{"formula": "Ti2TaAl3", "sg": "P2/m", "xc": "r2SCAN+SOC", "mean atomic volume [Å^3/atom]": 16.1}
{"formula": "tetragonal K2PI5", "sg": "I4mm", "xc": "LDA", "mean atomic volume [Å^3/atom]": 38.6}
{"formula": "Ba2CaTe3", "sg": "P-3m1", "xc": "r2SCAN", "mean atomic volume [Å^3/atom]": 40.0}
{"formula": "monoclinic Na2Li4AcScP4", "sg": "C2/m", "xc": "HSEsol", "mean atomic volume [Å^3/atom]": 17.9}
{"formula": "Mg2Ti4CN", "sg": "P-3m1", "xc": "mBEEF", "mean atomic volume [Å^3/atom]": 14.9}
{"formula": "cubic Zr3Sn", "sg": "Pm-3m", "xc": "PBEsol", "mean atomic volume [Å^3/atom]": 21.5, "expt.": "Zr3Sn (Pm-3n): volume = 22.31 Å³/atom (diffraction)"}
{"formula": "tetragonal ordered CdSe0.5Te0.5", "sg": "I-42d", "case": "pressurized to 1.5 GPa", "xc": "bond-order (force field)", "mean atomic volume [Å^3/atom]": 29.6}
{"formula": "orthorhombic ordered RuCuZn1.5Cd0.5", "sg": "Fmmm", "case": "(001) biaxial strain, ε = -1%", "xc": "r2SCAN", "mean atomic volume [Å^3/atom]": 13.6}
{"formula": "trigonal ordered ZnSe0.375Te0.625", "sg": "P3m1", "xc": "Stillinger-Weber (force field)", "mean atomic volume [Å^3/atom]": 26.3}
{"formula": "hexagonal Sn3Cu2In", "sg": "P-6m2", "xc": "LDA", "mean atomic volume [Å^3/atom]": 20.7}
{"formula": "WRhCu2", "sg": "P4/mmm", "xc": "SCAN", "mean atomic volume [Å^3/atom]": 13.0}
{"formula": "zincblende ZnSe", "xc": "MACE-MPA-0 (machine-learned potential)", "mean atomic volume [Å^3/atom]": 23.7, "expt.": "volume = 22.55 Å³/atom (diffraction)"}